Simulation summary

r2SCAN run on La₂Ni₄CuSi₃ (#115), -1.5% biaxial strain in the (110) plane finished: a-axis length = 4.132 angstrom, lattice parameter c = 9.348 angstrom, density = 6.877 g cm⁻³, avg. NN distance r_NN = 2.502 angstrom, minimum first-shell distance around Cu = 2.389 angstrom, longest Cu–neighbour distance in the first coordination sphere = 2.389 angstrom
r2SCAN run on Sn₃SeTe₂ (#164) finished: a-axis length = 4.427 angstrom, lattice parameter c = 10.80 angstrom, density = 6.255 g cm⁻³, avg. NN distance r_NN = 3.105 angstrom, minimum first-shell distance around Se = 3.039 angstrom, longest Se–neighbour distance in the first coordination sphere = 3.039 angstrom
r2SCAN run on NiTa₂Ge₂ (#12) finished: a-axis length = 9.710 angstrom, b-axis lattice constant = 3.745 angstrom, lattice parameter c = 9.299 angstrom, density = 12.57 g cm⁻³, avg. NN distance r_NN = 2.416 angstrom, lattice angle β of the conventional cell = 117.9 degrees
r2SCAN run on Y4SnTe4 (C2/m), -1.5% biaxial strain in the (100) plane finished: a-axis length = 14.72 angstrom, b-axis lattice constant = 4.315 angstrom, lattice parameter c = 10.60 angstrom, density = 5.584 g cm⁻³, avg. NN distance r_NN = 3.064 angstrom, minimum first-shell distance around Y = 3.043 angstrom
PBEsol run on VCu8 (I4/mmm), +4.5% uniaxial strain along [001] (remark: not the ground state) finished: a-axis length = 7.480 angstrom, lattice parameter c = 3.789 angstrom, density = 8.761 g cm⁻³, avg. NN distance r_NN = 2.477 angstrom, minimum first-shell distance around Cu = 2.462 angstrom, longest Cu–neighbour distance in the first coordination sphere = 2.598 angstrom
r2SCAN run on PdNiInSn (#99), -3.6% uniaxial strain along [001] finished: a-axis length = 3.656 angstrom, lattice parameter c = 5.261 angstrom, density = 9.415 g cm⁻³, avg. NN distance r_NN = 2.572 angstrom, minimum first-shell distance around Pd = 2.553 angstrom, longest Pd–neighbour distance in the first coordination sphere = 3.074 angstrom
HSE06 run on Cd₄HgSe₂Te₃ (#160), at 2 GPa finished: a-axis length = 4.463 angstrom, lattice parameter c = 54.65 angstrom, density = 6.293 g cm⁻³, avg. NN distance r_NN = 2.700 angstrom, minimum first-shell distance around Se = 2.630 angstrom, longest Se–neighbour distance in the first coordination sphere = 2.682 angstrom
PBE+U run on Eu₃Cu₃Sb₄ (#220) finished: a-axis length = 9.973 angstrom
PBEsol run on Fe₂Au₆Cu (#12) finished: a-axis length = 8.564 angstrom, b-axis lattice constant = 4.012 angstrom, lattice parameter c = 8.342 angstrom, density = 16.27 g cm⁻³, avg. NN distance r_NN = 2.679 angstrom, lattice angle β of the conventional cell = 104.8 degrees
r2SCAN run on CsHgNO₃Cl₂ (#194) finished: a-axis length = 5.936 angstrom, lattice parameter c = 11.42 angstrom, density = 4.446 g cm⁻³, avg. NN distance r_NN = 1.934 angstrom
r2SCAN run on Rb₂KAu₃Bi₂ (#166) finished: a-axis length = 6.485 angstrom, lattice parameter c = 22.26 angstrom, density = 7.488 g cm⁻³, avg. NN distance r_NN = 3.114 angstrom
PBEsol run on Cs₄Na₄Tl₄BiSb₃ (#160) finished: a-axis length = 10.38 angstrom, lattice parameter c = 19.63 angstrom, density = 5.482 g cm⁻³, avg. NN distance r_NN = 3.262 angstrom
r2SCAN run on Ir₄Fe (#166) finished: a-axis length = 2.713 angstrom
PBEsol run on BaAgBi (#194) finished: a-axis length = 4.920 angstrom, lattice parameter c = 9.138 angstrom, density = 7.875 g cm⁻³, avg. NN distance r_NN = 3.109 angstrom [expt.: a = 4.953, c = 9.146 Å (diffraction)]
r2SCAN run on Pb₂CdSeTe₂ (#139) finished: a-axis length = 4.552 angstrom, lattice parameter c = 18.39 angstrom, density = 7.507 g cm⁻³, avg. NN distance r_NN = 2.862 angstrom
HSE06 run on orthorhombic perovskite SrZrO₃ (#62) finished: a-axis length = 5.826 angstrom, b-axis lattice constant = 8.191 angstrom, lattice parameter c = 5.779 angstrom, density = 5.463 g cm⁻³, avg. NN distance r_NN = 2.179 angstrom, minimum first-shell distance around Sr = 2.519 angstrom [expt.: a = 4.101 Å (perovskite, on the paper's own axes), density = 5.45 g/cm³]
r2SCAN run on CdHg4Se3STe (C2221), -1% biaxial strain in the (010) plane finished: a-axis length = 6.159 angstrom, b-axis lattice constant = 31.24 angstrom, lattice parameter c = 6.159 angstrom, density = 7.348 g cm⁻³, avg. NN distance r_NN = 2.633 angstrom, minimum first-shell distance around Te = 2.809 angstrom
HSE06 run on K₂LiGaF₆ (#225), at 7.5 GPa finished: a-axis length = 7.719 angstrom, density = 3.883 g cm⁻³, avg. NN distance r_NN = 2.062 angstrom, minimum first-shell distance around Li = 1.976 angstrom, longest Li–neighbour distance in the first coordination sphere = 1.976 angstrom, relative volume change = -10.38 % [expt.: K2LiGaF6 (Fm-3m) at ambient pressure: a = 7.97 Å (powder X-ray diffraction)]
PBEsol run on Mn₃Pt₄Ni₄ (#71), -2.25% biaxial strain in the (001) plane (remark: not the ground state) finished: a-axis length = 2.634 angstrom, b-axis lattice constant = 3.451 angstrom, lattice parameter c = 29.98 angstrom, density = 14.38 g cm⁻³, avg. NN distance r_NN = 2.532 angstrom, minimum first-shell distance around Mn = 2.487 angstrom
r2SCAN run on Zn₅Ir₆Al (#71), +1% uniaxial strain along [100] finished: a-axis length = 4.282 angstrom, b-axis lattice constant = 5.976 angstrom, lattice parameter c = 12.72 angstrom, density = 15.38 g cm⁻³, avg. NN distance r_NN = 2.586 angstrom, minimum first-shell distance around Ir = 2.570 angstrom
PBEsol run on CoIrF₆ (#148) finished: a-axis length = 4.991 angstrom, lattice parameter c = 13.59 angstrom, density = 6.206 g cm⁻³, avg. NN distance r_NN = 1.957 angstrom
r2SCAN run on ScRhCoGe (#216), at 15 GPa finished: a-axis length = 5.951 angstrom, density = 8.805 g cm⁻³, avg. NN distance r_NN = 2.577 angstrom, ⟨d_NN⟩ (Rh site, 8-fold coordination) = 2.577 angstrom
PBEsol run on CoPdB₂ (#14), -1% uniaxial strain along [010] finished: a-axis length = 6.180 angstrom, b-axis lattice constant = 4.005 angstrom, lattice parameter c = 5.736 angstrom, density = 8.747 g cm⁻³, avg. NN distance r_NN = 1.962 angstrom, minimum first-shell distance around B = 1.728 angstrom
HSE06 run on BaCa₄Te₃Se₂ (#8), +2.4% biaxial strain in the (010) plane finished: a-axis length = 15.28 angstrom, b-axis lattice constant = 4.403 angstrom, lattice parameter c = 11.28 angstrom, density = 4.211 g cm⁻³, avg. NN distance r_NN = 3.108 angstrom, minimum first-shell distance around Se = 2.992 angstrom